{"compound": "Pd5As3", "space_group": "P4/ncc", "method": "r²SCAN+rVV10", "computed E_gap [eV]": 0.0, "expt.": "Pd5As3 (phase not stated): band gap = 0 eV (a metal, no gap)"}
{"compound": "antimony", "space_group": "R3̄m", "method": "r²SCAN+D4", "energy per unit area required to peel a layer from the bulk [meV/Å^2]": 19.9}
{"compound": "CoPdGe", "space_group": "Pnma", "method": "GGA-PBEsol", "remark": "the magnetic order is undecided", "highest magnetic moment on any atom [μB]": 0.22, "volume magnetization μ0M [T]": 0.07, "modulus of the electron spin polarization P(EF) [%]": 22, "min(E_non-FM) − EFM [meV per magnetic atom]": 1}
{"compound": "CoNi₆Ga(113) surface", "space_group": "P4/mmm", "method": "r²SCAN", "vacuum work function [eV]": 4.7}
{"compound": "Cu₈GeSi₃O₁₆", "space_group": "C222", "method": "r²SCAN+U", "cell volume per atom [Å3/atom]": 10}
{"compound": "CaAuGaO₄", "space_group": "C2/c", "method": "r²SCAN", "mass density [g/cm³]": 7.07, "E_hull (compound itself excluded from the hull) [meV/atom]": 74, "cohesive energy [eV/atom]": 4.59}
{"compound": "MgTi₃O₄", "space_group": "P1̄", "method": "r²SCAN+U", "cell volume per atom [Å3/atom]": 11}
{"compound": "BaBe2N2", "space_group": "I4/mcm", "method": "HSE", "computed E_gap [eV]": 2.3}
{"compound": "silicon diselenide", "space_group": "I4̄2d", "method": "r²SCAN+rVV10", "cell volume per atom [Å3/atom]": 26, "expt.": "SiSe2 (Ibam): volume = 28.28 Å³/atom (diffraction)"}
{"compound": "CrVO3", "space_group": "R-3", "method": "r²SCAN+U", "mass density [g/cm³]": 5.05, "E_hull (compound itself excluded from the hull) [meV/atom]": 0}
{"compound": "RhBO₃", "space_group": "R3̄c", "method": "HSE", "computed minimum vertical gap between the valence and conduction bands [eV]": 3.28, "computed band gap with SOC [eV]": 3.17}
{"compound": "DyFeO3", "space_group": "P63cm", "method": "HSE", "remark": "4f levels left out", "computed E_gap [eV]": 3.0, "expt.": "DyFeO3 (Pnma): band gap = 2.1 eV (nanostructure)"}
{"compound": "Sr₂YAlO₅", "space_group": "C2/m", "method": "r²SCAN+rVV10", "mass density [g/cm³]": 5.29, "E_hull (compound itself excluded from the hull) [meV/atom]": -3, "cohesive energy [eV/atom]": 6.35}
{"compound": "SrMn₂Co₂GaAl₂As", "space_group": "P4mm", "method": "r²SCAN", "cell volume per atom [Å3/atom]": 16}
{"compound": "VBeSi₄", "space_group": "I4/mcm", "method": "r²SCAN", "bulk elastic modulus [GPa]": 111}
{"compound": "Be₂AlO₂N", "space_group": "P3̄m1", "method": "HSE", "computed minimum vertical gap between the valence and conduction bands [eV]": 6.66}
{"compound": "Fe₃O₅", "space_group": "P2₁/c", "method": "r²SCAN+U", "modulus of rigidity [GPa]": 45, "Young's modulus [GPa]": 118}
{"compound": "LiRuO₃", "space_group": "R3c", "method": "HSE", "computed minimum vertical gap between the valence and conduction bands [eV]": 1.81}
{"compound": "Ba₂Sr₂BiSbTe", "space_group": "P2₁2₁2₁", "method": "HSE06, with r²SCAN's spin-orbit correction", "computed absorber band gap in the cell [eV]": 1.41}
{"compound": "CaIr₂O₅", "space_group": "Pnma", "method": "r²SCAN", "cell volume per atom [Å3/atom]": 11}
{"compound": "ScTaO3S", "space_group": "P-1", "method": "r²SCAN+rVV10", "E_f [eV/atom]": -2.9}
{"compound": "YMnScGaO6", "space_group": "P31m", "method": "r²SCAN", "remark": "the magnetic order is undecided", "magnetic moment [μ_B/atom]": 0.1}
{"compound": "calcium scandate", "space_group": "Cmcm", "method": "r²SCAN", "E_f [eV/atom]": -3.7}
{"compound": "GaTi₃O₆", "space_group": "C2", "method": "r²SCAN+U", "mass density [g/cm³]": 4.87, "E_hull (compound itself excluded from the hull) [meV/atom]": 94}